NbWGe4 (P4/mmm), on the lattice of VWGe4
functional: DFT-PBEsol
c-axis resistivity–mean free path product: 42.62 10⁻¹⁶ Ω m²

zinc-blende GaSb (F-43m), +1.5% uniaxial strain along [111]
functional: DFT-PBEsol
B0: 49 GPa
measured: unstrained GaSb (zincblende, F-43m): bulk modulus = 57 GPa

IrHg2 (P4/mmm, #123)
functional: DFT-PBEsol
remark: doubtful
mean Fermi speed: 7.123 10⁵ m/s

tr3-CaSi2, under an applied pressure of 1 GPa
functional: DFT-PBEsol
remark: doubtful
in-plane Drude plasma frequency: 2.175 eV

PdTe2 (P-3m1), +2.4% biaxial strain in the (0001) plane
functional: DFT-PBE
calculated E_gap: 0.00 eV
measured: unstrained PdTe2 (C6, P-3m1): band gap = 0 eV (a metal, no gap)

InBSb2 (P-4m2, #115)
functional: RPBE
remark: doubtful
electronic density of states near the Fermi level (within about 0.2 eV): 0.098 states/eV per atom

rocksalt NaCl
functional: PET-OMAD-S (machine-learned potential)
Poisson's ratio (Voigt–Reuss–Hill average): 0.247
aggregate compressional wave velocity VP: 4.558 km/s
polycrystalline transverse sound velocity: 2.642 km/s
elastic-constant Debye temperature TD: 311.1 K
measured: Poisson's ratio = 0.256 (300 K, isotropic aggregate average, from elastic constants), longitudinal speed of sound = 4.555 km/s (rock salt, 298 K, Hill average of measured single-crystal constants, ultrasonic pulse), transverse speed of sound = 2.58 km/s (298 K, isotropic medium value), Debye temperature = 308 K (calorimetric, from low-temperature specific heat)

tetragonal GeO2, (001) biaxial strain, ε = -0.5%
functional: PBE0
calculated E_gap: 4.39 eV
measured: unstrained GeO2 (rutile, P42/mnm): band gap = 4.68 eV

half-Heusler YPtSb
functional: AM05
remark: doubtful: the result may owe much to the strain of another method's geometry
calculated E_gap: 0.16 eV
measured: band gap = 0.16 eV (high-temperature resistivity)

zincblende ZnS, (001) biaxial strain, ε = -3%
functional: PET-OMAD-S (machine-learned potential)
elastic strain energy: 10.40 meV/atom
mean in-plane stress σ∥ (positive = tensile): -2.965 GPa

ordered ZnS0.5Te0.5 (P-4m2, #115), (001) biaxial strain, ε = +3%
functional: DFT-PBEsol
stiffness matrix element C33: 68.91 GPa
stiffness matrix element C44: 36.47 GPa
elastic strain energy: 8.905 meV/atom
mean in-plane stress σ∥ (positive = tensile): 2.161 GPa
Poisson's ratio (Voigt–Reuss–Hill average): 0.291
aggregate compressional wave velocity VP: 4.256 km/s

BeCu (R-3m)
functional: DFT (LDA)
electronic density of states near the Fermi level (within about 0.4 eV): 0.243 states/eV per atom